Formula & Space group & Theory & Result & measured \\
\hline
Sr₂IrH₅ & P4/nmm, no. 129 & r2SCAN & magnetic moment 0.0 μB per atom & - \\
α-HgI2 & P42/nmc & HSE06 & calculated least direct gap 1.94 eV & band gap 2.13 eV \\
Tl₃La₂Br₁₅ & R32, no. 155 & r2SCAN+rVV10 & volume 62 Å³ per atom & - \\
MgSO₃·5H₂O & P1, no. 1 & r2SCAN & density 1.86 g/cm³; energy above competing phases 32 meV/atom; cohesive energy 3.83 eV/atom & - \\
YS₂ & P2₁/c, no. 14 & r2SCAN & volume 20 Å³ per atom & - \\
NaLiBe2As2 & P4/nmm & r2SCAN & formation energy -0.5 eV per atom & - \\
BaLaCuS₃ & Cmcm, no. 63 & PBE & calculated least direct gap 1.55 eV & - \\
RbNiO₂ & C2/m, no. 12 & r2SCAN+rVV10 & formation energy -1.3 eV per atom & - \\
Mn2V4O13 & C2/m & r2SCAN+U & density 3.70 g/cm³; energy above competing phases 22 meV/atom & - \\
BiHgS₂Br & C2/m, no. 12 & r2SCAN & volume 26 Å³ per atom & - \\
LiF & P6₃/mmc, no. 194 & r2SCAN & density 2.70 g/cm³; energy above competing phases 45 meV/atom; cohesive energy 4.35 eV/atom & LiF (Fm-3m): cohesive energy 202.11 kcal/mol (single crystal, 0 K); LiF (rock-salt, Fm-3m): density 2.6 g/cm³ \\
Y₃GaO₆ & Cmc2₁, no. 36 & r2SCAN & magnetic moment 0.0 μB per atom & - \\
KSi3O2N3 & R3 & r2SCAN & calculated band gap 4.9 eV & - \\
V₄S₉I₄ & P4/nmm, no. 129 & r2SCAN+rVV10 & volume 28 Å³ per atom & - \\
AgNiF₃ & Imm2, no. 44 & r2SCAN+U & density 5.89 g/cm³; energy above competing phases 9 meV/atom & - \\
BaUN2 & P63/mmc & PBE & formation energy -1.0 eV per atom & - \\